DFT results

At the PBEsol level, Ti3WC3N (R3m) shows a density of states within about 0.2 eV of the Fermi level of 0.344 states/eV per atom. At the r2SCAN level, ZrCoNiSi2 (I-4m2, tetragonal) (+2% uniaxial strain along [001]) shows a theoretical band gap of 0.00 eV. At the PBEsol level, KZn2BSe3Cl2 (R32, rhombohedral) shows a lowest optical phonon at the zone centre (negative if imaginary) of -42.41 cm⁻¹, a mean electronic relative permittivity of 4.564, a long-wavelength refractive index (mean over directions) of 2.136 and a birefringence (extraordinary less ordinary index) of -0.389. At the MACE-MPA-0 (machine-learned potential) level, TaPd2Ga (P4/mmm, tetragonal) shows a lowest optical phonon at the zone centre (negative if imaginary) of 83.26 cm⁻¹. At the PBEsol level, ZrTaN2 (P-3m1, trigonal) shows a bulk modulus of 289 GPa. According to PBEsol, NbCr2C2 (R-3m, rhombohedral) has a bulk modulus of 263 GPa. According to r2SCAN, Cs2CdZrO4 (I-4, tetragonal) has a volume of 21.8 Å³/atom. According to HSE06+D3(BJ), MgTl2S4 (R-3m, rhombohedral) (on the lattice of MgTl2Se4) has a lowest optical phonon at the zone centre (negative if imaginary) of 19.96 cm⁻¹. At the PBEsol level, Ta3PdZn2 (P4/mmm, tetragonal) shows a density of states within about 0.2 eV of the Fermi level of 0.593 states/eV per atom, a shear modulus (Hill average) of 81.74 GPa, a Young's modulus (Hill average) of 214.5 GPa, an elastic constant C11 of 325.0 GPa, an elastic constant C12 of 121.9 GPa and an elastic constant C13 of 138.7 GPa. According to PET-OMat-S (machine-learned potential), hexagonal close-packed titanium (+3% shear strain between [11-20] and [1-100]) has an energy relative to the unstrained cell of 3.002 meV/atom and a shear stress of 1.502 GPa. According to PBEsol, MgCu5 (Cmmm, orthorhombic) has a volume of 12.3 Å³/atom. According to HSE06, BaRaCaSeO6 (F-43m) has a theoretical smallest direct gap of 4.067 eV. According to r2SCAN, HfZrCdAg (P4mm, tetragonal) has a resistivity times mean free path, ρλ (in the basal plane) of 19.12 10⁻¹⁶ Ω m² and a resistivity times mean free path, ρλ (along c) of 19.26 10⁻¹⁶ Ω m². At the r2SCAN+SOC level, Cd3Be3Se5Te (P3m1) (remark: doubtful: it includes the strain energy of another functional's geometry) shows a formation energy of -0.67 eV/atom. According to PBEsol, platinum monoboride (P63/mmc, hexagonal) has a formation energy of 0.03 eV/atom. According to r2SCAN, BeCd4S5 (I-4, tetragonal) has an electron effective mass of 0.19 m_e. At the HSE06 level, Ba2In3Si (Amm2, orthorhombic) shows a volume of 33.6 Å³/atom. At the HSE06 level, Mg4AsSe2Cl (I4/mmm) shows a theoretical band gap of 2.15 eV. According to SevenNet-0 (machine-learned potential), YScSn2 (Amm2, orthorhombic) has a shear modulus (Hill average) of 15.81 GPa, a Young's modulus (Hill average) of 43.84 GPa, a Poisson's ratio (Hill average) of 0.386, a longitudinal speed of sound in a polycrystal of 3.798 km/s, a transverse speed of sound in a polycrystal of 1.636 km/s and an elastic Debye temperature of 185.5 K. At the HISS level, Ti2SSeTe2 (P3m1) shows a theoretical band gap of 0.00 eV. According to HSE06, VIr2Rh (P4/mmm, tetragonal) (+2% biaxial strain in the (110) plane, other dimensions held) has a theoretical band gap of 0.00 eV. According to r2SCAN, GaCuOS (R-3m, rhombohedral) has a density of 5.884 g/cm³, a mean distance to the nearest neighbour of 2.166 Å, a lattice constant a of 3.497 Å, a lattice constant c of 28.98 Å and a mean distance from the Ga site to its 4 nearest neighbours of 2.059 Å. At the r2SCAN level, TiNbGaAl (Pmmm) shows a lattice constant a of 3.912 Å, a lattice constant b of 4.004 Å, a lattice constant c of 4.088 Å, a density of 6.159 g/cm³, a mean distance to the nearest neighbour of 2.799 Å and a shortest distance from Al to its first shell of neighbours of 2.799 Å. According to r2SCAN, KAgNaIrH6 (F-43m, cubic) has a formation energy of -0.21 eV/atom. At the optB88-vdW level, WTiSiN (Pmm2, orthorhombic) shows a density of states within about 0.2 eV of the Fermi level of 0.367 states/eV per atom and a mean Fermi velocity of 4.044 10⁵ m/s. At the PET-OMat-S (machine-learned potential) level, In2SnS (I-42d, tetragonal) (-0.75% biaxial strain in the (001) plane) shows a lowest optical phonon at the zone centre (negative if imaginary) of 33.21 cm⁻¹. At the PBEsol+DMFT level, Co3Ge (Pm-3m, cubic) shows a largest lasting moment of a d shell in the paramagnet of 0.685 μB, a largest instantaneous moment of a d shell of 1.552 μB and a mass enhancement of the quasiparticles of 2.207. According to MACE-MPA-0 (machine-learned potential), GaAl4Sb5 (I-4, tetragonal) has a bulk modulus of 53 GPa. According to LDA, SrPbCu2As2 (P-3m1) has a density of states within about 0.2 eV of the Fermi level of 0.230 states/eV per atom. According to LDA, Li3Pb (Fm-3m) (at 3 GPa) has a volume of 15.7 Å³/atom. When Li3Pb (Fm-3m) at ambient pressure is measured, the volume is 18.69 Å³/atom (diffraction). According to r2SCAN, LaScPtSi2 (I-4m2, tetragonal) has a resistivity from phonons at 300 K (in the basal plane) of 31.53 μΩ cm, a resistivity from phonons at 300 K (along c) of 36.50 μΩ cm, an electron-phonon coupling constant λ of 0.159 and an electrons' mean free path at 300 K of 12.73 nm. At the LDA level, CuAu-type NiPt (remark: doubtful) shows a lowest optical phonon at the zone centre (negative if imaginary) of 198.3 cm⁻¹.